ScV2O6 (space group Cm) by r2SCAN+U+rVV10 (remark: the magnetic order is undecided) -> highest magnetic moment on any atom 0.69 Bohr magnetons, volume magnetization μ_0M 0.10 T, min(E_non-FM) − E_FM 0.0 meV per magnetic atom
Ti2CuSn (space group P63/mmc) by r²SCAN (remark: the magnetic order is undecided) -> highest magnetic moment on any atom 0.80 Bohr magnetons, volume magnetization μ_0M 0.05 T, magnitude of the spin polarisation of the Fermi-level density of states 8 %, min(E_non-FM) − E_FM -1 meV per magnetic atom
NiAs-type manganese bismuth by r²SCAN -> highest magnetic moment on any atom 4.13 Bohr magnetons, volume magnetization μ_0M 0.94 T, magnitude of the spin polarisation of the Fermi-level density of states 22 %, min(E_non-FM) − E_FM 101 meV per magnetic atom; vs lab value: ordered moment 3.5 μB (single crystal, for Mn, 300 K, single-crystal neutron diffraction), saturation magnetisation 0.779 T (NiAs type, 290 K)
LiCoPO4 (lithium cobalt phosphate) (space group Cc) by HSE -> highest magnetic moment on any atom 2.55 Bohr magnetons, volume magnetization μ_0M 0.00 T, min(E_non-FM) − E_FM -1 meV per magnetic atom; vs lab value: LiCoPO4 (olivine, Pnma): ordered moment 3.35 μB (for Co); LiCoPO4 (olivine, orthorhombic, Pnma): saturation moment per atom 0.5143 μB (along b, pulsed-field magnetization)
YScFe2CoIr (space group Cm) by r²SCAN -> highest magnetic moment on any atom 2.81 Bohr magnetons, volume magnetization μ_0M 0.72 T, magnitude of the spin polarisation of the Fermi-level density of states 44 %, min(E_non-FM) − E_FM 85 meV per magnetic atom
MnAuNbS4 (space group P3m1) by r2SCAN+rVV10 (remark: the magnetic order is undecided) -> highest magnetic moment on any atom 3.29 Bohr magnetons, volume magnetization μ_0M 0.08 T, magnitude of the spin polarisation of the Fermi-level density of states 33 %, min(E_non-FM) − E_FM 0.0 meV per magnetic atom
TiNb2O4 (space group P-1) by r2SCAN+U -> highest magnetic moment on any atom 0.65 Bohr magnetons, volume magnetization μ_0M 0.00 T, magnitude of the spin polarisation of the Fermi-level density of states 0.00 %, min(E_non-FM) − E_FM -10 meV per magnetic atom
Mn3Zn2Ge5 (space group Cmcm) by r²SCAN -> highest magnetic moment on any atom 3.62 Bohr magnetons, volume magnetization μ_0M 0.00 T, magnitude of the spin polarisation of the Fermi-level density of states 7 %, min(E_non-FM) − E_FM -76 meV per magnetic atom
Fe3Pt2 (space group P4/mmm) by r²SCAN -> highest magnetic moment on any atom 3.31 Bohr magnetons, volume magnetization μ_0M 1.72 T, magnitude of the spin polarisation of the Fermi-level density of states 60 %, min(E_non-FM) − E_FM 5 meV per magnetic atom
ZrV2O6 (space group Pca21) by r2SCAN+U (remark: the magnetic order is undecided) -> highest magnetic moment on any atom 0.84 Bohr magnetons, volume magnetization μ_0M 0.25 T, min(E_non-FM) − E_FM 0.0 meV per magnetic atom
Mg4NiMn3O8 (space group C222) by r2SCAN+U (remark: the magnetic order is undecided) -> highest magnetic moment on any atom 4.20 Bohr magnetons, volume magnetization μ_0M 0.00 T, min(E_non-FM) − E_FM -60 meV per magnetic atom
CrVO3 (space group R32) by r2SCAN+U -> highest magnetic moment on any atom 2.39 Bohr magnetons, volume magnetization μ_0M 0.00 T, min(E_non-FM) − E_FM -35 meV per magnetic atom
PtV2Te3 (space group Cm) by r2SCAN+rVV10 -> highest magnetic moment on any atom 2.49 Bohr magnetons, volume magnetization μ_0M 0.00 T, magnitude of the spin polarisation of the Fermi-level density of states 0.00 %, min(E_non-FM) − E_FM -147 meV per magnetic atom
BaSr5As3 (space group P-1) by r²SCAN -> highest magnetic moment on any atom 0.10 Bohr magnetons, magnitude of the spin polarisation of the Fermi-level density of states 0.00 %
Be4MnO5 (space group Cmc21) by r2SCAN+U -> highest magnetic moment on any atom 3.91 Bohr magnetons, volume magnetization μ_0M 0.00 T, min(E_non-FM) − E_FM -255 meV per magnetic atom
Ni4Cu (space group R-3m) by GGA-PBEsol (remark: the magnetic order is undecided) -> highest magnetic moment on any atom 0.67 Bohr magnetons, volume magnetization μ_0M 0.49 T, magnitude of the spin polarisation of the Fermi-level density of states 75 %, min(E_non-FM) − E_FM 3 meV per magnetic atom
Gd4Mo4O11 (space group Pbam) by r2SCAN+U -> highest magnetic moment on any atom 6.86 Bohr magnetons, volume magnetization μ_0M 0.00 T
ScMo(BO3)2 (space group R-3) by r²SCAN -> highest magnetic moment on any atom 1.77 Bohr magnetons, volume magnetization μ_0M 0.00 T, min(E_non-FM) − E_FM -9.6 meV per magnetic atom
ScGa2CrSe6 (space group Cm) by r2SCAN+rVV10 (remark: the magnetic order is undecided) -> highest magnetic moment on any atom 2.93 Bohr magnetons, volume magnetization μ_0M 0.15 T, min(E_non-FM) − E_FM 0.0 meV per magnetic atom
Ti2Pb (space group P6_3/mmc) by r²SCAN -> highest magnetic moment on any atom 1.03 Bohr magnetons, volume magnetization μ_0M 0.00 T, magnitude of the spin polarisation of the Fermi-level density of states 0.00 %, min(E_non-FM) − E_FM -33 meV per magnetic atom
Cr2Ga3Si (space group Cmce) by r²SCAN -> highest magnetic moment on any atom 3.35 Bohr magnetons, volume magnetization μ_0M 0.05 T, magnitude of the spin polarisation of the Fermi-level density of states 22 %, min(E_non-FM) − E_FM -180 meV per magnetic atom
Bi8IrO15 (space group P1) by r²SCAN -> highest magnetic moment on any atom 0.94 Bohr magnetons, volume magnetization μ_0M 0.00 T, min(E_non-FM) − E_FM -22 meV per magnetic atom
Mn3FeIr2 (space group Amm2) by r²SCAN -> highest magnetic moment on any atom 3.67 Bohr magnetons, volume magnetization μ_0M 0.00 T, magnitude of the spin polarisation of the Fermi-level density of states 0.00 %, min(E_non-FM) − E_FM -323 meV per magnetic atom
spinel cadmium chromite (space group Fd-3m) by r2SCAN+U -> highest magnetic moment on any atom 2.50 Bohr magnetons, volume magnetization μ_0M 0.87 T, min(E_non-FM) − E_FM 2 meV per magnetic atom